Computed values

Formula	Space group	System	Theory	Remark	Result	observed
YLu5Ru4Ni2	No. 139	at a pressure of 4.5 GPa	r2SCAN	-	density of states within about 0.4 eV of the Fermi energy 0.459 states/eV per atom	-
Ti2TaSn	No. 131	-	r2SCAN+rVV10	-	density of states within about 0.4 eV of the Fermi energy 1.317 states/eV per atom	-
anticotunnite Mg2Si	-	-	HSEsol	-	density of states within about 0.4 eV of the Fermi energy 0.134 states/eV per atom	-
ZrTi3Te8	R-3m	-	HSE06+D3(BJ)	doubtful	density of states within about 0.4 eV of the Fermi energy 0.274 states/eV per atom	-
Mo2VPtSe8	No. 10	at a pressure of 2 GPa	r2SCAN+rVV10	doubtful: the average over energy may be far from the value at the Fermi level itself, and can even change the other way	density of states within about 0.4 eV of the Fermi energy 0.623 states/eV per atom	-
BaPtBiO6	P-31m	-	r2SCAN	doubtful: the average over energy may be far from the value at the Fermi level itself, and can even change the other way	density of states within about 0.4 eV of the Fermi energy 0.321 states/eV per atom	-
Cu2HgGeTe4	Ama2	-	PBEsol	-	density of states within about 0.4 eV of the Fermi energy 0.377 states/eV per atom; configurational energy (I-42m ordering taken as zero) 46.08 meV atom⁻¹	-
InBi4Se7	No. 164	under biaxial strain of -2% in the (0001) plane	LDA	doubtful: the average over energy may be far from the value at the Fermi level itself, and can even change the other way	density of states within about 0.4 eV of the Fermi energy 0.233 states/eV per atom	-
HfGeSn2Se8	No. 2	-	rMS-RPBEl	doubtful: the average over energy may be far from the value at the Fermi level itself, and can even change the other way	density of states within about 0.4 eV of the Fermi energy 0.407 states/eV per atom	-
CdMnOS	Pmmn	spins up-down-up-down	WC	-	density of states within about 0.4 eV of the Fermi energy 0.281 states/eV per atom; maximum local spin moment 3.744 Bohr magnetons	-
WReS2Te2	No. 8	at a pressure of 4 GPa	r2SCAN+D3(BJ)	-	density of states within about 0.4 eV of the Fermi energy 0.184 states/eV per atom	-
Au2ZnGa3	P42/mcm	-	PBEsol+D3(BJ)	-	density of states within about 0.4 eV of the Fermi energy 0.349 states/eV per atom	-
Nb3MoCu2Al6	No. 156	under +4.5% shear between [11-20] and [0001]	LDA	-	density of states within about 0.4 eV of the Fermi energy 0.359 states/eV per atom	-
ordered TiS0.8Se1.2	No. 12	C2/m chemical order, 23% hetero-pairs	r2SCAN+D3(BJ)	-	density of states within about 0.4 eV of the Fermi energy 0.266 states/eV per atom; energy relative to the C2/m ordering with 53% unlike pairs 1.945 meV atom⁻¹	-
Cr4Al11	No. 2	at a pressure of 8 GPa	PBEsol	doubtful: the cells may differ in a second way, such as a distortion that only some of them made, so their differences needn't come from the stated change	density of states within about 0.4 eV of the Fermi energy 0.520 states/eV per atom; maximum local spin moment 0.000 Bohr magnetons	-
Y6N5F	No. 12	under biaxial strain of -2% in the (001) plane	PBEsol	-	density of states within about 0.4 eV of the Fermi energy 0.196 states/eV per atom; energy difference ΔE with respect to the unstrained lattice 12.17 meV atom⁻¹; average in-plane stress (tensile positive) -6.851 GPa	-
Pb3Si4C2Ge5	No. 160	-	rSCAN	-	density of states within about 0.4 eV of the Fermi energy 0.178 states/eV per atom	-
Li2RuO3	No. 12	C2 chemical order, 50% hetero-pairs	r2SCAN	-	density of states within about 0.4 eV of the Fermi energy 0.419 states/eV per atom; configurational energy (Immm ordering taken as zero) 21.06 meV atom⁻¹	-
MoIrSi	No. 62	-	PBEsol	-	density of states within about 0.4 eV of the Fermi energy 0.709 states/eV per atom; polycrystalline shear modulus in the Voigt-Reuss-Hill approximation 114.8 GPa; E_VRH 303.4 GPa; Poisson's ratio (Hill) 0.322; longitudinal wave velocity of the polycrystalline aggregate 5.897 km s⁻¹; transverse wave speed cT in a polycrystalline solid 3.025 km s⁻¹	-
AgPdAu2In	No. 156	-	PBEsol	-	density of states within about 0.4 eV of the Fermi energy 0.329 states/eV per atom	-
V3Nb3Ge2Si	No. 189	AFM stacking of FM (0001) layers	PBEsol	-	density of states within about 0.4 eV of the Fermi energy 1.006 states/eV per atom; maximum local spin moment 0.000 Bohr magnetons; total energy referenced to the ferromagnetically initialised calculation 13.33 meV per V atom	-
Ti3GaN2	P63/mmc	at 5 GPa	MGGAC	-	density of states within about 0.4 eV of the Fermi energy 0.455 states/eV per atom	-
TiMoCo6	No. 123	P4/mmm chemical order, 33% hetero-pairs	r2SCAN	-	density of states within about 0.4 eV of the Fermi energy 0.846 states/eV per atom; configurational energy (Fm-3m ordering taken as zero) -0.082 meV atom⁻¹	-
Ta2Nb4As3Bi3	No. 8	+3% equibiaxial strain in (100), other strain components zero	PBEsol	-	density of states within about 0.4 eV of the Fermi energy 0.462 states/eV per atom; energy difference ΔE with respect to the unstrained lattice 36.28 meV atom⁻¹; average in-plane stress (tensile positive) 9.287 GPa	-
LuPdAl	Pnma	-	HISS	-	density of states within about 0.4 eV of the Fermi energy 0.322 states/eV per atom	-
HfTi2Zn2Al2	C2/m	+2.25% biaxial strain in the (001) plane, other dimensions held	HSE06	-	density of states within about 0.4 eV of the Fermi energy 0.523 states/eV per atom; energy difference ΔE with respect to the unstrained lattice 13.42 meV atom⁻¹; average in-plane stress (tensile positive) 5.536 GPa	-
Ba3SrNi2Sb2O12	No. 115	same cell size and shape as Ba3SrNi2Bi2O12	v2-sregTM	-	density of states within about 0.4 eV of the Fermi energy 0.555 states/eV per atom; spin polarization P close to the Fermi level 17.65 %; maximum local spin moment 1.133 Bohr magnetons	-
Zr4Co3NiSi4	No. 121	-	SCAN+rVV10	-	density of states within about 0.4 eV of the Fermi energy 0.656 states/eV per atom; spin polarization P close to the Fermi level -61.37 %; maximum local spin moment 0.925 Bohr magnetons	-
Cu5Co7	No. 156	-	MN15-L	-	density of states within about 0.4 eV of the Fermi energy 0.649 states/eV per atom; spin polarization P close to the Fermi level -61.09 %; maximum local spin moment 2.013 Bohr magnetons	-
β-FeB	No. 62	-	PBEsol	-	density of states within about 0.4 eV of the Fermi energy 0.801 states/eV per atom; spin polarization P close to the Fermi level -65.80 %; maximum local spin moment 1.183 Bohr magnetons	ordered moment = 1.1 μB (for Fe, 4 K, magnetisation)
Nb2NiAl3	No. 194	-	PBEsol	-	density of states within about 0.4 eV of the Fermi energy 0.487 states/eV per atom	-
C12H8N2Te4	No. 2	at a pressure of 0.5 GPa	LDA	-	density of states within about 0.4 eV of the Fermi energy 0.096 states/eV per atom	-